With DFT (r2SCAN), we obtain for In2PbSn2 in Cmcm a V/N of 28.3 Å3/atom.
With DFT (r2SCAN), we obtain for CsRbWO2F4 in Ama2 a V/N of 18.0 Å3/atom.
With r2SCAN+U, we obtain for Ti2O3 in Pbca a V/N of 10.7 Å3/atom. When Ti2O3 (R-3c) is measured, the volume is 10.44 Å³/atom (diffraction).
Calculations on Rb2Mo3O9(SeO3) in R3m with DFT (r2SCAN) yield a V/N of 15.3 Å3/atom.
With r2SCAN+rVV10, we obtain for ordered W0.75Mo0.25 in Pm-3n a V/N of 16.0 Å3/atom.
Calculations on Nb9AuIn in I4mm with DFT (r2SCAN) yield a V/N of 18.3 Å3/atom.
Calculations on PaB4 in P4/mbm with DFT (r2SCAN) yield a V/N of 10.1 Å3/atom.
Calculations on Si2OS3 in C2 with r2SCAN+D4 yield a V/N of 20.1 Å3/atom.
Calculations on Ba4Si4C3 in P21 with DFT (r2SCAN) yield a V/N of 26.1 Å3/atom.
With DFT (r2SCAN), we obtain for Ti3Sn11O7 in C2/m a V/N of 19.7 Å3/atom.
Calculations on La4Ge3 in I-43d with DFT (r2SCAN) yield a V/N of 29.6 Å3/atom.
Calculations on Li2ZnGa2O5 in Cmc21 with hybrid DFT (HSE06) yield a V/N of 10.9 Å3/atom.
Calculations on CaCoTi2O6 in P42/nmc with r2SCAN+U yield a V/N of 10.6 Å3/atom.
Calculations on PbY2Mn3Te14 in P4mm with r2SCAN+rVV10 yield a V/N of 31.3 Å3/atom.
Calculations on LiAlSi7As2 in P63mc with DFT (r2SCAN) yield a V/N of 20.9 Å3/atom.
With DFT (r2SCAN), we obtain for Hf14Zr2C9 in P3m1 a V/N of 15.8 Å3/atom.
Calculations on Be2GaC in P-3m1 with DFT (r2SCAN) yield a V/N of 9.8 Å3/atom.
With DFT (r2SCAN), we obtain for Zn3Zr2TiN6 in P31m a V/N of 11.8 Å3/atom.
Calculations on Cu3In7 in Im-3m with DFT (r2SCAN) yield a V/N of 20.9 Å3/atom.
Calculations on α-ThSi2-type LaSi2 with DFT (r2SCAN) yield a V/N of 21.9 Å3/atom.
Calculations on Li2CuNbSe2S2 in Cmm2 with DFT (r2SCAN) yield a V/N of 26.3 Å3/atom.
With DFT (r2SCAN), we obtain for Mg2HgTe3 in Fdd2 a V/N of 34.3 Å3/atom.
Calculations on HfTe5 in Cmcm with rev-vdW-DF2 yield a V/N of 33.3 Å3/atom. Experimentally, HfTe5 (Cmcm) has a volume of 32.95 Å³/atom (diffraction).
Calculations on KNaSn2Sb2 in P3m1 with r2SCAN+rVV10 yield a V/N of 33.5 Å3/atom.